First-principles data

DFT-HSE06 predicts that LaSc3S4 in Pm-3m (-1.5% biaxial strain in the (001) plane) has a calculated energy gap of 0.00 eV. DFT (LDA) gives Ni2Te in Cmcm a calculated energy gap of 0.00 eV. DFT-r2SCAN predicts that Be₄HgS₅ in I4̄m2, #119 (uniaxial ε_[110] = -3%, ε_⊥ = 0) has a calculated energy gap of 2.43 eV. DFT (LDA) predicts that ε-InSe (+1% axial strain in the [112̄0] direction) (remark: doubtful: the gap is so narrow that the bands may be crossed or inverted) has a calculated energy gap of 0.12 eV. When unstrained InSe (P-6m2) is measured, the band gap is 1.31 eV (4 K, near-band-edge photoluminescence peak).